Simulation summary

With GGA-PBE, we obtain for hexagonal LaCrGe3 (P6_3/mmc) (ferromagnetic (0001) planes stacked antiferromagnetically) a volume of 19.5 Å3/atom. Experiment gives LaCrGe3 (P63/mmc) a volume of 19.20 Å³/atom (295 K, diffraction).
Calculations on trigonal ordered Sc0.5Al0.5N (P3m1) with GGA-PBE yield an E_form of -1.49 eV atom⁻¹.
Calculations on tetragonal ZnSnO2 (P4/nmm) with HSEsol yield a computed smallest direct gap of 2.167 eV.
Calculations on orthorhombic Ti3Mn3Si8 (Pmm2) with GGA-PBE yield a magnetic moment per atom of 0.00 Bohr magnetons per atom.